DFT results

| Crystal | Symmetry | System | Method | Remark | Result | measured |
|---|---|---|---|---|---|---|
| La2NiTiO6 | Fm-3m | - | rVV10+U | - | magnetic moment 0.20 μB per atom | - |
| wurtzite AlN | P6_3mc | uniaxially strained by -2.4% along [11-20] | PET-MAD-S 1.6 (machine-learned potential) | - | strain energy E_s 6.370 meV per atom; uniaxial stress (tension positive) -8.408 GPa | - |
| monoclinic NbScSr4S8 | C2/m | - | MACE-MPA-0 (machine-learned potential) | - | cell volume per atom 25.8 A^3/atom | - |
| rhombohedral GaIn2LuO6 | R3 | - | GGA-PBE | - | cell volume per atom 12.5 A^3/atom | - |
| hexagonal ReTi3S8 | P-6m2 | with the lattice vectors of Mo3ReS8 | PBE+D3(BJ) | - | average nearest-neighbor distance ⟨d_NN⟩ 2.385 Å; Ti-site bond length averaged over the 6 nearest neighbours 2.387 Å | - |
| tetragonal InSc2YN4 | I-4m2 | - | GGA-PBEsol | - | lowest zone-center optical phonon frequency (negative if imaginary) 138.0 1/cm | - |
| monoclinic In6Se7 | P2_1/m | biaxially strained by -0.75% in the (100) plane | PET-MAD-S 1.6 (machine-learned potential) | - | strain energy E_s 0.619 meV per atom; mean biaxial stress (tension positive) -0.512 GPa | - |
| orthorhombic CrNa2O4 | - | - | GGA-PBE | doubtful | cell volume per atom 14.3 A^3/atom | volume 13.84 Å³/atom (diffraction) |
| monoclinic TlNaSb2S4 | C2/m | - | GGA-PBEsol | - | cell volume per atom 23.8 A^3/atom | - |
| cubic ordered Mg0.75Cd0.25O | Pm-3m | biaxially strained by -1% in the (001) plane | PET-OMAD-S (machine-learned potential) | - | cell volume per atom 10.5 A^3/atom | - |
| tetragonal Ti2ZrPb3O9 | P4/mmm | - | GGA-PBE | - | ΔE_f -2.31 eV/atom | - |
| B20 RuSi | - | biaxially strained by -0.75% in the (001) plane | r²SCAN | - | cell volume per atom 12.9 A^3/atom | - |